Computed values

1. Ga4Sn3O12 (C2/m, monoclinic), oxygen vacancy (VO): the study of a defect (r²SCAN, against HSE06's band edges) energy to form one oxygen vacancy in the most reducing (O-poor) limit, with the Fermi level at the centre of the band gap -0.45 eV
2. SrCa3GeSi (R-3m, rhombohedral): HSE06 calculated energy band gap 0.83 eV
3. KNbSe2 (R3m): r²SCAN+rVV10 bulk modulus B 67 GPa
4. MgSnN2 (Fd-3m, cubic): r²SCAN+rVV10 bulk modulus B 182 GPa
5. AgSc31Se32S16 (P-1): r²SCANh calculated minimum direct band gap 0.93 eV, calculated E_gap with SO coupling 0.79 eV, crystallographic density Dx 4.05 g cm⁻³, ΔE vs. competing phases 23 meV/atom
6. Cu3AsTe4 (P63mc, hexagonal): r2SCAN atomic volume 26.4 Å3/atom
7. Zr3Tl2C2(0001) (R-3m, rhombohedral): r2SCAN non-dissociative H2O adsorption energy with the r2SCAN functional -0.21 eV
8. Ag8MnGa7O8S8 (P1, triclinic): r²SCANh enthalpy of formation -1.02 eV/atom
9. MgCr3N4(012) (P21/m, monoclinic): r2SCAN WF 4.06 eV
10. Zr3RuOs2B3(210) (Pmma, orthorhombic): r2SCAN WF 3.55 eV
11. LaCuO3 (R-3c, rhombohedral): r²SCAN+U atomic volume 11.5 Å3/atom [lab value: volume 11.54 Å³/atom (diffraction)]
12. Ti2Ru4SnGe (I41/amd, tetragonal): r2SCAN magnetization M 0.00 Bohr magnetons per atom
13. W3N4 (I-43d): HSE06 magnetization M 0.00 Bohr magnetons per atom
14. Y2SiS (R-3m, rhombohedral): r²SCAN+rVV10 enthalpy of formation -1.60 eV/atom
15. Ba2MgS3 (Pnma, orthorhombic): an estimate of Ce³⁺'s light (r²SCAN+U ΔSCF and a learned potential's force constants, scaled to measurement) estimated photon energy of 5d → 4f emission from trivalent cerium 2.87 eV
16. Hg3Cd4O6(OH)Cl (P2/m, monoclinic): r²SCAN+rVV10 calculated energy band gap 1.24 eV
17. MgRu2Al2 (I4/mmm, tetragonal): PBEsol magnetization M 0.00 Bohr magnetons per atom
18. LiCuZnSiS4 (Pc), (010) surface: r2SCAN E_vac − E_VBM 5.28 eV
19. MnRuIrSi (F-43m, cubic): r2SCAN atomic volume 13.1 Å3/atom
20. AcCu3(011) (Pnma, orthorhombic): r²SCAN+rVV10 WF 2.48 eV
21. NiSnO3 (R-3, rhombohedral): r²SCAN+U enthalpy of formation -1.62 eV/atom
22. KSr2TiTa3Ru8Sn4 (P4/mmm, tetragonal): r²SCAN+rVV10 magnetization M 0.00 Bohr magnetons per atom
23. TlSbF6(41-50) (R-3, rhombohedral): r²SCAN+rVV10 surface energy γ 0.24 J m-2
24. TiV2Mn2 (I4/mmm), (001) surface: r2SCAN surface energy γ 1.98 J m-2